DFT results

Crystal, Space group, Method, Average volume per atom [A^3/atom], experiment
Au2HfIn, Fm-3m, PBEsol, 18.7, volume 17.28 Å³/atom (diffraction)
ScVO2(TeO3)2, P2_1/c, HSE06, 15.9, "volume 13.98 Å³/atom (298 K, diffraction)"